With HSE06+D3, we obtain for W₄N₇₁Br (P1, #1) a computed band gap of 2.57 eV. With HSE06+D3, we obtain for AlMg₂Cs₂SbTe₃ (Cm, #8) a computed band gap of 2.32 eV. Calculations on WCu₂Te₄ (P-42c, #112) with r²SCAN+rVV10 yield a computed band gap of 0.42 eV. Calculations on RbKHfO₄ (Pca2₁, #29) with HSE06 hybrid DFT yield a computed band gap of 5.59 eV. Calculations on Nd3NS3 (Pnma) with HSE06 hybrid DFT (remark: 4f levels left out) yield a computed band gap of 2.02 eV. With HSE06 hybrid DFT, we obtain for Zn₂AsBr (Pna2₁, #33) a computed band gap of 2.27 eV. Calculations on VAuO₃ (Pbcm, #57) with HSE06 hybrid DFT yield a computed band gap of 1.05 eV. With HSE06 hybrid DFT, we obtain for Bi₈La₁₀O₂₇ (P1, #1) a computed band gap of 2.22 eV. Calculations on scandium orthoniobate (C2/m, #12) with DFT (PBEsol) yield a computed band gap of 3.26 eV. Experimentally, ScNbO4 (monoclinic wolframite-type, P2/c) has a band gap of 4.8 eV (powder, UV-vis diffuse reflectance). With HSE06 hybrid DFT, we obtain for Cs2Ir9Al7Sb2 (P4/nmm) a computed band gap of 0.00 eV. Calculations on Cd₄Ba₄Ge₁₉ (I-43m, #217) with HSE06 hybrid DFT yield a computed band gap of 0.43 eV. Calculations on tin(II) tetraborate (P-1, #2) with HSE06 hybrid DFT yield a computed band gap of 4.32 eV. With HSE06 hybrid DFT, we obtain for GaTaBa₂As₄ (I-4, #82) a computed band gap of 0.62 eV. With HSE06 hybrid DFT, we obtain for NaSn₆Ge₂₄MoTe₃₂ (Cm, #8) a computed band gap of 0.40 eV. With r2SCAN meta-GGA, we obtain for La2YIr (Pnma) a computed band gap of 0.00 eV. Calculations on Mn₁₁ScGe₁₁O₃₆B (P1, #1) with HSE06 hybrid DFT yield a computed band gap of 2.85 eV. With HSE06 hybrid DFT, we obtain for CsAgHfTeSe2 (Cmcm) a computed band gap of 0.55 eV. Calculations on SrBeBiH (P63mc) with G0W0 with spin-orbit coupling yield a computed band gap of 1.19 eV. With HSE06 hybrid DFT, we obtain for In3RhO6 (Ia-3) a computed band gap of 2.27 eV. With r²SCAN+rVV10, we obtain for V₃KTe₃ (P-1, #2) a computed band gap of 0.16 eV. Calculations on cubic dicopper selenide (Fm-3m, #225) with HSE06 hybrid DFT yield a computed band gap of 0.00 eV. As measured, it has a band gap of 1.4 eV (cubic, indirect). With HSE06 hybrid DFT, we obtain for BSCl (P-3m1, #164) a computed band gap of 3.52 eV. With HSE06 hybrid DFT, we obtain for tetragonal zirconium(IV) oxide a computed band gap of 5.71 eV. Experiment gives it a band gap of 5.8 eV (tetragonal). Calculations on BiMgZnVO6 (P21/m) with DD-r²SCANH with spin-orbit coupling yield a computed band gap of 4.95 eV.